Computed values

LuBi2AuO4 (P4/mmm) was studied in HSE06, where its calculated smallest direct gap equals 0.96 eV.

Within r²SCAN, LiPd (R-3m) is found to have a total magnetic moment per atom of 0.00 μ_B/atom.

Within r²SCAN, Hg6(PF6)Te4F3 (R3) is found to have a total magnetic moment per atom of 0.00 μ_B/atom.

Within r2SCAN+rVV10 with independent particles and HSE06's gap, K2NiP2 (Cmcm) is found to have an IPA optical dielectric constant of 6.88, a difference in optical absorption threshold between polarizations of 0.20 eV, a photovoltaic efficiency limit for an absorber thickness of 500 nm of 18.9 % and an optical absorption coefficient α at 589 nm of 1.51 per μm.

Within r2SCAN+U, Li6NiCo2O6F3 (P2_1/c) is found to have a total magnetic moment per atom of 0.00 μ_B/atom.

Ba3SrIrPt3 (P6_3/mmc) was studied in r2SCAN+rVV10, where its enthalpy of formation equals -0.67 eV per atom.

AgHgNO3 (P-6m2) was studied in the Bethe-Salpeter equation (on r2SCAN's bands), where its E_b^BSE (lowest singlet exciton) equals 0.769 eV, its splitting between the lowest singlet and the lowest bright exciton equals 366 meV, its total oscillator strength f_tot of the first bright exciton equals 8.61 per nm³, its f_osc (first bright exciton, optimal polarization) equals 12.9 per nm³ and its singlet–triplet exchange splitting of the lowest exciton equals 330.2 meV.

Within time-dependent LDA, Os2B3 (P6_3/mmc) is found to have a position of the main maximum of −Im(1/ε) in TD-DFT of 29.1 eV.

Al5Si5C4N6 (P3m1) was studied in r²SCAN, where its V/N equals 10.3 Å³/atom.

Within r2SCAN+rVV10, lithium cyanate (R3m) is found to have a total magnetic moment per atom of 0.00 μ_B/atom.

Within an independent-particle absorption spectrum (r2SCAN, shifted to HSE06's gap), CsCuO (Cmcm) is found to have a photon energy at α = 1 × 10⁴ cm⁻¹ of 2.32 eV, an IPA optical dielectric constant of 3.66, an independent-particle birefringence Δn in the long-wavelength limit of 0.304, a long-wavelength refractive index (IPA) of 1.91 and a calculated energy of the absorption threshold above the fundamental gap of 0.02 eV.

NiAs-type cobalt monoantimonide was studied in the RPA on formation and cohesion (on PBE's orbitals), where its formation energy E_f at the RPA level equals -0.17 eV per atom and its RPA cohesive energy equals 3.60 eV per atom. Experiment gives it a formation enthalpy of -39.2 kJ/mol (at 298 K, by direct synthesis calorimetry).